r²SCAN run on Ga3Al2P4Sb [R3m], -2.25% biaxial strain in the (11-20) plane, other dimensions held finished: elastic strain energy = 14.59 meV/atom, half-trace of the in-plane stress tensor (compression negative) = -4.856 GPa
BEEF-vdW run on V10NbW [C2/m], C2/m order finished: N(E) within ~0.4 eV of EF = 1.534 states/eV per atom
HSE06 run on Cd3ZnS4 [R-3m], at 8 GPa finished: photon energy at which the absorption coefficient reaches 10 μm⁻¹ = 3.759 eV, optical reflectance for 589 nm light = 23.46 %, index of refraction at 589 nm = 2.879, extinction coefficient at 589 nm = 0.007, index of refraction at 193 nm = 1.905, extinction coefficient at 193 nm = 2.559
PBEsol run on Ba3La3LuO9 [R3] finished: electron band mass = 0.50 m0
PBEsol run on Ti2PSb [P63/mmc] finished: volume = 17 Å³ per atom
r²SCAN run on Fe13Ge3 [Pm-3m], +3% uniaxial strain along [111] finished: N(E) within ~0.4 eV of EF = 0.658 states/eV per atom, spin polarization around the Fermi energy = -42.86 %, largest local magnetic moment (spin contribution) = 2.780 Bohr magnetons
r²SCAN run on CdPb4S5 [I4/mmm], -1% uniaxial strain along [100] finished: calculated lowest direct band-gap energy E_dir = 1.095 eV
PBEsol run on PbHgZnTe3 [I4mm], at 3 GPa finished: N(E) within ~0.2 eV of EF = 0.444 states/eV per atom
PBEsol run on YCo2Mg3 [P6/mmm] finished: volume = 18 Å³ per atom
PBEsol run on Ag2Zn2AlGaSe6 [P1], -3% uniaxial strain along [010] finished: calculated lowest direct band-gap energy E_dir = 0.321 eV
r²SCAN run on Pb2Zn2S3Se [R3m] (remark: doubtful: it includes the strain energy of another functional's geometry) finished: E_f = -0.6 eV/atom
optB88-vdW run on SnSiAs2 [I-42d] finished: calculated electronic band gap = 0.0 eV
LDA run on GeSi5 [P2/c], +3% biaxial strain in the (001) plane, other dimensions held finished: calculated electronic band gap = 0.3 eV
HSE06 run on Ga2AlPTe3 [Cm], on the lattice of Ga2AlPSe3 finished: calculated electronic band gap = 0.4 eV
HSE12 run on B3P2As [P3m1] finished: calculated lowest direct band-gap energy E_dir = 3.805 eV, harmonic average of the effective mass of holes over crystal directions = 0.258 m0
PBEsol run on Mo2WPt6Cu3 [Cmmm], -2% biaxial strain in the (001) plane finished: volume = 14 Å³ per atom
HSE06 run on CuGaSeS [P-4] finished: calculated electronic band gap = 1.8 eV; vs experiment: CuGaSeS (I-42d): optical gap = 1.92 eV (absorption)
r²SCAN run on Sr3SnS4 [Pm-3m] finished: harmonic average of the effective mass of holes over crystal directions = 0.071 m0, polycrystalline shear modulus in the Voigt-Reuss-Hill approximation = 32.43 GPa, isotropic Young's modulus in the Voigt–Reuss–Hill (VRH) scheme = 81.17 GPa, second-order elastic constant C11 = 125.0 GPa, second-order elastic constant C12 = 19.11 GPa
r²SCAN run on TiCu2Al [Fm-3m], -1.2% biaxial strain in the (111) plane finished: lattice constant a = 5.949 Å, mass density = 6.374 g/cc, nearest-neighbor distance averaged over all atoms = 2.563 Å, minimum first-shell coordination distance d_min of Ti = 2.569 Å, longest Ti–neighbour distance in the first coordination sphere = 2.598 Å, out-of-plane strain normal to (111) = 0.659 %; vs experiment: unstrained TiCu2Al (Fm-3m): a = 6.024 Å (diffraction)
PET-OMat-S (machine-learned potential) run on CrPt5 [Pm] finished: volume = 15 Å³ per atom
r²SCAN run on Ca3Ag3As2Sb [P-62m] finished: lattice constant a = 7.316 Å, c = 4.366 Å, mass density = 5.869 g/cc, nearest-neighbor distance averaged over all atoms = 2.881 Å
PBEsol run on Ge3Sn2S3Te2 [Cm] finished: volume = 24 Å³ per atom
MACE-MPA-0 (machine-learned potential) run on Y6WO12 [R-3] finished: volume = 14 Å³ per atom; vs experiment: volume = 13.45 Å³/atom (diffraction)
PBEsol run on Pb2MgSn2Se5 [R-3m], on the lattice of Pb2MgSn2S5 finished: N(E) within ~0.2 eV of EF = 0.062 states/eV per atom
EAM (force field) run on Fe6PtPd [Fm-3m], +1.5% uniaxial strain along [001] finished: elastic strain energy = 0.476 meV/atom, σ_uniaxial (tensile > 0) = 0.886 GPa
LDA run on Ge3S2Te4 [P3m1], -1% biaxial strain in the (0001) plane finished: calculated electronic band gap = 0.0 eV
MACE-MPA-0 (machine-learned potential) run on CuInSn2O6 [R3] finished: volume = 13 Å³ per atom
r²SCAN+rVV10 run on Ga5N4Sb [R3m], +0.5% biaxial strain in the (0001) plane finished: N(E) within ~0.2 eV of EF = 0.124 states/eV per atom, elastic strain energy = 0.682 meV/atom, half-trace of the in-plane stress tensor (compression negative) = 1.645 GPa
LDA run on SnPbCd2Br4I4 [P-1], +2.25% biaxial strain in the (100) plane, other dimensions held finished: electron band mass = 0.35 m0
HSE06 run on W2Ru5 [R-3m], +1.2% biaxial strain in the (0001) plane finished: volume = 14 Å³ per atom
HSE06 run on calcite-type GaBO3, on the lattice of IrBO3 finished: calculated electronic band gap = 5.4 eV
MACE-MPA-0 (machine-learned potential) run on CsGdTe2 [P63/mmc] finished: polycrystalline shear modulus in the Voigt-Reuss-Hill approximation = 14.77 GPa, isotropic Young's modulus in the Voigt–Reuss–Hill (VRH) scheme = 37.14 GPa, second-order elastic constant C11 = 41.26 GPa, second-order elastic constant C12 = 14.20 GPa, second-order elastic constant C13 = 16.99 GPa, second-order elastic constant C33 = 53.51 GPa